Simulation summary

Crystal; Symmetry; System; measured; Functional; Remark; Result
Sn2CdO2Cl2; C2/m; -; -; HISS; -; calculated minimum direct band gap 3.487 eV
cinnabar-type mercuric oxide; -; +0.8% [0001] uniaxial strain; -; r2SCAN+D3(BJ); doubtful: two programs disagree under rVV10; calculated minimum direct band gap 1.796 eV
BaCu2GeS4; P3_121; -; band gap 2.47 eV (powder); AM05; -; calculated minimum direct band gap 1.079 eV
ordered SnS0.2Te0.8; R-3m; in the unit cell of Pb5STe4; -; HSE; -; calculated minimum direct band gap 0.379 eV
cubic mercury telluride; F-43m; ε = +3% along [111], all other strain components zero; unstrained HgTe (F-43m): band gap 0 eV (a semimetal, at an unstated temperature); MN15; -; calculated minimum direct band gap 0.906 eV
MgH4O2Br2; C2/m; -; -; evGW@r2SCAN; -; calculated minimum direct band gap 8.517 eV
hexagonal gallium(III) sulfide; -; under biaxial strain of +1% in the (0001) plane; unstrained Ga2S3 (Cc): band gap 3.2 eV; r²SCAN; -; calculated minimum direct band gap 2.295 eV
zircon-type lutetium phosphate; -; +1.5% [001] uniaxial strain; unstrained LuPO4 (I41/amd): optical gap 8.6 eV (host exciton creation energy); HSE; -; calculated minimum direct band gap 7.934 eV
calcium pyrotantalate; C2/m; -; -; GGA-PBEsol; -; calculated minimum direct band gap 4.740 eV
3R-copper indium oxide; -; +1% [0001] uniaxial strain; -; r2SCANh; -; calculated minimum direct band gap 2.097 eV
GeBiSe3; R-3; in the unit cell of SiBiSe3; -; r2SCAN+rVV10; -; calculated minimum direct band gap 0.685 eV
LiMgSb; P6_3mc; -; -; GGA-PBEsol; -; calculated minimum direct band gap 1.323 eV
arsenic triselenide; Pnma; -; As2Se3 (phase not stated): smallest direct gap 2.0 eV (single crystal, 300 K, optical absorption); HSE06+D3(BJ); -; calculated minimum direct band gap 1.112 eV
Na2CaGeCl6; R3; at a pressure of 0.5 GPa; -; HSE; -; calculated minimum direct band gap 5.067 eV
Mg2KInS4; I-42m; -; -; HISS; -; calculated minimum direct band gap 3.916 eV
ordered In0.25Ga0.5Al0.25Sb; I-4; +3% [110] uniaxial strain; -; r2SCAN+SOC; -; calculated minimum direct band gap 0.307 eV
SrBe2PAs; I4mm; -; -; HSE; -; calculated minimum direct band gap 1.375 eV
ordered Sn0.5Si0.5O2; Cmmm; under biaxial strain of +1% in the (010) plane; -; DD-RSH-CAM; -; calculated minimum direct band gap 5.245 eV
zinc metastannate; Amm2; in the unit cell of ZnGeO3; unstrained ZnSnO3 (R-3): optical gap 3.7 eV (at an unstated temperature, by optical absorption); PBE0+SOC; -; calculated minimum direct band gap 2.966 eV
ordered Cd0.2Mg0.8S0.8Se0.2; I-4m2; -; -; HLE17; -; calculated minimum direct band gap 3.549 eV
half-Heusler TiPdSn; F-43m; -; -; WC; -; calculated minimum direct band gap 1.200 eV
TaMnIrAl; F-43m; -0.75% [111] uniaxial strain; -; r2SCAN50; -; "calculated minimum direct band gap 3.959 eV; strain-induced change in total energy 1.293 meV/atom; σ (uniaxial, tension positive) -3.833 GPa"
Sn3Si5GeC3; Cm; -; -; HISS+SOC; -; calculated minimum direct band gap 0.680 eV
3R-tungsten disulfide; -; under +2.25% shear between [11-20] and [0001]; unstrained WS2 (3R, R3m): smallest direct gap 2.06 eV (77 K, A exciton transition energy, exciton binding not added); GFN1-xTB (tight binding); doubtful: it relaxed to a cell whose proportions differ from the given one's by over 8%; calculated minimum direct band gap 2.122 eV